First-principles data

We ran r2SCAN meta-GGA on the (110) surface of rock-salt InAs (Fm-3m) (8.0 Å film) and found that its surface formation energy is 0.55 J m⁻². Experimentally, InAs (F-43m) has a surface energy of 0.43 J/m² (single crystal, (110) face, indentation).
We ran HSE06 hybrid DFT on the (0001) surface of YHg3 (P63/mmc) (9.7 Å film) and found that its theoretical band gap is 0.00 eV. Measurements on bulk YHg3 (P63/mmc) find a band gap of 0 eV (a metal, no gap).
When a vanadium-for-Sn substitution in Ti₃Sn (Pm-3m) (1-in-8 replacement) is calculated with HSE06 hybrid DFT, the DOS near E_F (about ±0.4 eV) is 0.842 states/eV per atom.
We ran HSE06 hybrid DFT on a K₂Pd₃Te₄(001) slab (Fmmm) (20.2 Å thick layer) and found that its electron affinity (EA) is 2.98 eV.
We ran DFT-LDA on a neutral N-site vacancy (V_N) (next to 1 Ga, 4 Sc and 1 Y) in Y₂Sc₅GaN₈ (C222) (32-atom simulation cell) and found that its theoretical E_LUMO − E_HOMO is 0.000 eV.
We ran r2SCAN-L on Y₂PdAuAl₄ (Amm2) (remark: doubtful: it includes the strain energy of another functional's geometry) and found that its heat of formation is -0.73 eV/atom.
We ran GGA-PBEsol on a Hf-for-La substitution (Hf_La) in Cs₂LaLuS₄ (P-3m1) (1-in-4 replacement) (remark: doubtful) and found that its total spin magnetic moment of the cell is 0.333 μ_B and its largest single-site spin moment (m_max) is 0.050 μ_B.
When Li₄NpO₅ (I4/m) is calculated with HISS, the theoretical E_LUMO − E_HOMO is 4.739 eV and the largest single-site spin moment (m_max) is 0.992 μ_B.
We ran r2SCAN meta-GGA on a BaSr₂RhO₅(010) slab (Immm) (11.9 Å thick layer) and found that its surface formation energy is 1.42 J m⁻².
We ran r2SCAN meta-GGA on a Mg₅VRh₆(010) slab (Cmmm) (19.4 Å thick layer) and found that its average nearest-neighbor distance is 2.581 Å, its film thickness measured between the outermost atomic centers is 17.74 Å and its smallest interatomic separation is 2.428 Å.
When a Ge-for-In substitution (Ge_In) (site 1 of 4) in In₄Al₃P₆As (R3m) (1-in-12 replacement) is calculated with DFT-LDA (remark: doubtful), the total spin magnetic moment of the cell is 0.000 μ_B and the largest single-site spin moment (m_max) is 0.000 μ_B.
When Cu substituting for Zn (site 3 of 4) in Zn2SSe (Pmc21) (1 in 16) is calculated with HSE06 hybrid DFT, the theoretical widest band gap in the vicinity of the Fermi level is 2.197 eV and the theoretical E_LUMO − E_HOMO is 0.000 eV.
We ran r2SCAN meta-GGA on InAlSe3 (Cc) and found that its average distance d_avg from Al to the 4 nearest atoms is 2.413 Å.
We ran PET-OMAD-S (machine-learned potential) on a neutral Ga-on-Si antisite in BaGa3Si (I4mm) (45-atom cell, from the pure elements) and found that its ΔE_f is -0.34 eV.
We ran DFT-LDA on a Se-for-I substitution (Se_I) in Cd₂As₃I (C2/c) (16.7% Se doping) and found that its theoretical widest band gap in the vicinity of the Fermi level is 0.603 eV and its theoretical E_LUMO − E_HOMO is 0.000 eV.
When a Li-for-Ga substitution (Li_Ga) in indium gallium zinc oxide (R3m) (1-in-7 replacement) is calculated with r2SCAN-L, the total spin magnetic moment of the cell is 2 μ_B and the largest single-site spin moment (m_max) is 0.211 μ_B.
When In₃Bi₃Te₂Se₄ (P1) is calculated with GAM, the transverse elastic wave velocity in the polycrystal is 0.875 km s⁻¹ and the Θ_D (elastic) is 88.04 K.
We ran HSE06 hybrid DFT on Mn2Ag2AsS6 (C2/m) (remark: not the ground state; doubtful: it includes the strain energy of another functional's geometry) and found that its heat of formation is -0.25 eV/atom.
We ran r2SCAN+SOC on a neutral Ti-site vacancy (V_Ti) (site 3 of 3) in HfTi₃C₂Si₂ (Pm) (relative to the pure elements, supercell of 32 atoms) (remark: doubtful: it includes the strain energy of another functional's geometry) and found that its ΔE_f is 4.29 eV.
We ran HSE06 hybrid DFT on the (100) surface of Ni2AuIn2 (P4/mbm) (6.9 Å film) and found that its DOS near E_F (about ±0.2 eV) is 0.402 states/eV per atom.
We ran DFT-LDA on a Mo₂CrRuN₄(11-20) slab (P3m1) (7.0 Å thick layer) and found that its DOS near E_F (about ±0.2 eV) is 0.615 states/eV per atom.
When a Cu-for-Pt substitution (Cu_Pt) in PtPd₆Au (P4/mmm) (1-in-4 replacement) is calculated with r2SCAN+rVV10, the substitutional energy is -0.19 eV.
When TiNbCo₁₆ (C2/m) is calculated with r2SCAN meta-GGA (remark: doubtful), the average distance d_avg from Ti to the 12 nearest atoms is 2.569 Å and the average distance d_avg from Nb to the 12 nearest atoms is 2.587 Å.
We ran PBEsol+D3 on a neutral interstitial F atom (Fᵢ) in CuInAl₄O₈ (F-43m) (28-atom simulation cell) and found that its total spin magnetic moment of the cell is 1 μ_B and its largest single-site spin moment (m_max) is 0.489 μ_B.